DFT results

K2NiF4-type Sr2FeO4, ↑↑↓↓ | LDA | total magnetic moment per atom 0.00 Bohr magnetons per atom
Ir1 Ni3 [C2/m, #12] | r²SCAN | total magnetic moment per atom 0.67 Bohr magnetons per atom
Co2 Cu3 Pd2 [Imm2, #44], +1% uniaxial strain parallel to [100] | PBEsol | total magnetic moment per atom 0.58 Bohr magnetons per atom
Co4 Ga1 Ni3 [I4/mmm, #139], biaxially strained by +1% in the (001) plane | r²SCAN | total magnetic moment per atom 1.09 Bohr magnetons per atom
Co1 Ge1 Mn2 [P4/mmm, #123], biaxially strained by -1.5% in the (001) plane | PBEsol | total magnetic moment per atom 1.24 Bohr magnetons per atom [measured: unstrained Co1 Ge1 Mn2 (F-43m): saturation moment per atom = 0.7475 μB (polycrystal, 5 K, SQUID)]
Mn2 Se4 Si1 [I-42m, #121] | PBEsol | total magnetic moment per atom 0.00 Bohr magnetons per atom
spinel CoFe2O4 [Fd-3m] | r²SCAN (remark: doubtful: two programs disagree under PBEsol) | total magnetic moment per atom 1.86 Bohr magnetons per atom [measured: saturation moment per atom = 0.529 μB (inverse spinel, extrapolated to 0 K)]
Co3 Zn4 [R-3m, #166], at the lattice parameters of Ir3Zn4 | r²SCAN+rVV10 (remark: doubtful: a control may not isolate what it is meant to, or may not be quite as described) | total magnetic moment per atom 0.69 Bohr magnetons per atom
Mn3 Na1 O6 [C2/m, #12] | PBEsol+U+SOC | total magnetic moment per atom 1.00 Bohr magnetons per atom
Cs3 Mo1 O8 [I-42m, #121] | r²SCAN | total magnetic moment per atom 0.08 Bohr magnetons per atom
C8 Cr1 Ta4 W1 Zr2 [P-1, #2], +3% biaxial strain in (001), no Poisson relaxation | HSE06 | total magnetic moment per atom 0.15 Bohr magnetons per atom
fct CoPt, moments aligned in the same direction | AM05 | total magnetic moment per atom 1.14 Bohr magnetons per atom [measured: CoPt (P4/mmm): net moment = 1.2 μB/atom]
Co4 Ni3 Pd1 [P-6m2, #187] | OFR2 | total magnetic moment per atom 1.16 Bohr magnetons per atom
MnSn2TaO8 [Cmmm] | HSE06 | total magnetic moment per atom 0.33 Bohr magnetons per atom
Ge1 Mn2 O6 Zn1 [R3, #146] | PBEsol | total magnetic moment per atom 0.20 Bohr magnetons per atom
C1 Fe2 Sc1 Ti1 [P4/mmm, #123], at the lattice parameters of ScMnFe2C | HSE06 | total magnetic moment per atom 0.87 Bohr magnetons per atom
Fe2 In1 Si1 [P4/mmm, #123] | LDA (VWN) | total magnetic moment per atom 0.31 Bohr magnetons per atom
V2FeIr3 [Cmmm] | TM (remark: doubtful) | total magnetic moment per atom 0.11 Bohr magnetons per atom
Cr1 Ni9 Sc2 [P4/mmm, #123] | r²SCAN | total magnetic moment per atom 0.09 Bohr magnetons per atom
Co4 Fe1 Zr1 [F-43m, #216] | HSE06 | total magnetic moment per atom 1.47 Bohr magnetons per atom
Co1 Ge1 Ti1 [P-62m, #189], at 2.5 GPa | LDA | total magnetic moment per atom 0.00 Bohr magnetons per atom
Mn3FeCo2Ni6 [Pmm2], -1% biaxial strain in the (001) plane | PBEsol | total magnetic moment per atom 1.28 Bohr magnetons per atom
Li5MnPt6 [Immm], spins ferromagnetic | PBEsol | total magnetic moment per atom 0.33 Bohr magnetons per atom
Ge2 Mn1 Se1 Te2 [Immm, #71] | PBEsol (remark: not the ground state) | total magnetic moment per atom 0.83 Bohr magnetons per atom